r²SCAN predicts that scandium(III) selenide (Sc2Se3) [Immm] has a volume of 24.5 Å³/atom.
r2SCAN+rVV10 predicts that the potassium erbium scandium telluride K3ErSc2Te6 [C2/m] has a volume of 32.7 Å³/atom.
r²SCAN gives LiY2PtO6 [P21/c] a volume of 11.3 Å³/atom.
r²SCAN gives the chromium cobalt germanide CrCoGe [Pnma] a volume of 13.1 Å³/atom. Experiment gives CrCoGe (P63/mmc) a volume of 12.43 Å³/atom (300 K, diffraction).
r²SCAN predicts that Ni21Si2B6 [Fm-3m] has a volume of 9.5 Å³/atom.
r²SCAN predicts that La2Ge3 [Immm] has a volume of 25.2 Å³/atom.
r²SCAN predicts that the Sc-Pt-Ga-Sn compound Sc2Pt2Ga3Sn [Cm] has a volume of 17.8 Å³/atom.
r2SCAN+rVV10 gives (C10H6)(C8H4N2) [P-1] a volume of 10.6 Å³/atom. In the lab, (C10H6)(C8H4N2) (P-1) shows a volume of 11.28 Å³/atom (120 K, diffraction).
r²SCAN gives the scandium platinum copper germanide Sc3Pt3CuGe2 [P-62m] a volume of 16.6 Å³/atom.
r²SCAN gives thallium(I) dichromate (Tl2Cr2O7) [P-1] a volume of 16.8 Å³/atom. In the lab, Tl2Cr2O7 (P-1) shows a volume of 16.72 Å³/atom (diffraction).
r²SCAN predicts that cesium (Cs) [I4_1/amd] has a volume of 126.1 Å³/atom. In the lab, Cs (Im-3m) shows a volume of 111.66 Å³/atom (78 K, diffraction).
r²SCAN predicts that the lanthanum gold zinc silicide La2Au4ZnSi3 [P-4m2] has a volume of 19.8 Å³/atom.
r2SCAN+rVV10 gives the sodium manganese hafnium selenide Na2MnHf2Se6 [C2/m] a volume of 24.1 Å³/atom.
r²SCAN predicts that the Mg-Hf-Co compound Mg2HfCo9 [R-3m] has a volume of 12.9 Å³/atom.
r²SCAN predicts that Pt6Ge2Si [P-62m] has a volume of 15.1 Å³/atom.
r2SCAN+rVV10 predicts that the mercury tungsten bromide Hg2WBr8 [P-1] has a volume of 30.0 Å³/atom.